Calculated properties

DFT-r2SCAN gives InBr (indium bromide) (Cmcm, #63) a volume of 32.5 Å³ per atom. Experiment gives it a volume of 32.67 Å³/atom (diffraction).
DFT-r2SCAN gives Ba2MoO4 (barium molybdenum oxide) (I4/mmm, #139) a formation energy of -2.71 eV/atom.
DFT-r2SCAN gives BeSr2Si2O7 (P-42_1m, #113) a density ρ of 3.90 g/cc, a decomposition energy (negative if stable) of 2 meV/atom and an E_coh per atom of 6.27 eV/atom.
DFT-r2SCAN predicts that Ni3ZnGa2 (P6/mmm) has a formation energy of -0.29 eV/atom.
DFT-r2SCAN predicts that Ba2Nb2O5 (barium niobium oxide) (P4/mmm, #123) has a difference in reflectivity between polarization directions at a wavelength of 633 nm of 42 points, an avg. imaginary dielectric constant from band-to-band transitions (800–2500 nm) of 14.4, a volume-normalized absorption cross-section of a small spherical particle in water, averaged over λ = 700–1350 nm of 12.8 μm² per μm³ and a volume-normalized absorption cross-section of a small spherical particle in water, averaged over λ = 400–700 nm of 39.3 μm² per μm³.
r2SCAN+U predicts that zeta-V2O5 (C2/m, #12) (temperature: 300) has a 4-phonon to total scattering rate ratio τ_4ph⁻¹/τ_tot⁻¹ for heat-carrying modes (phonon BTE, r2SCAN+U, 300 K) of 13.2 %, a r2SCAN+U BTE phonon MFP at 50% thermal conductivity accumulation at room temperature of 28.5 nm and an a-axis lattice thermal conductivity κ_lat at room temperature (r2SCAN+U, phonon BTE) of 2.97 W/(m·K). Experimentally, V2O5 (Pmmn) has a thermal conductivity of 4.4 W/(m K) (298 K).
DFT-r2SCAN gives NaScSi (sodium scandium silicide) (P4/nmm, #129) a formation energy of -0.31 eV/atom.
DFT-r2SCAN predicts that NbZn2Ga intermetallic (P4_2/mmc, #131) has a line resistivity at 8 nm linewidth and 300 K (square cross-section, r2SCAN with any spin-orbit coupling correction) of 28.0 μΩ cm, an electron Drude lifetime τ_D at room temperature from r2SCAN, with spin–orbit correction if any of 27.3 fs, a ρ_ph(77 K) from Ziman's formula (r2SCAN, with any SOC correction) of 0.88 μΩ cm, an ω_p (r2SCAN + SOC correction, if any) of 5.01 eV, a phonon-limited TCR at room temperature (r2SCAN, including any SOC correction) of 0.374 % per K and a maximum-to-minimum directional resistivity ratio from r2SCAN with any spin-orbit coupling correction of 1.03.
r2SCAN with spin-orbit coupling predicts that CaGe2S2 (P-3m1, #164) has an energy gap at the r²SCAN level with spin–orbit interaction of 0.63 eV.
r2SCAN+rVV10 predicts that Mo2NbHg2KTe2Se4 (C2, #5) has a volume of 24.2 Å³ per atom.
r2SCAN+U+rVV10 gives the (111) surface of WOF6 (Cm) a surface energy γ of 0.10 J/m^2.
Boltzmann equation in PET-MAD, on a structure that the potential relaxed and DFT didn't predicts that AuAsTe (C2/c, #15) (temperature: 300) has a fractional contribution of the wave-like channel to κ_ph at room temperature from the BTE using a machine-learning potential (MLP) of 2.06 %, a proportion of heat-carrying phonon scattering due to 4-phonon interactions at room temperature (Peierls-Boltzmann equation, machine-learning force field) of 11.1 %, a phonon mean free path at which the normalized cumulative κ_L reaches 0.5 (BTE with an MLFF, T = 300 K) of 38.6 nm, a 300 K lattice thermal conductivity (LTC) along a from the Peierls–Boltzmann equation using a machine-learned potential of 3.45 W/(m·K), a κ_lat along the b axis at room temperature from the phonon Boltzmann equation with a machine-learned potential of 1.28 W/(m·K) and a lattice thermal conductivity along the c axis at room temperature (BTE, MLIP) of 3.56 W/(m·K).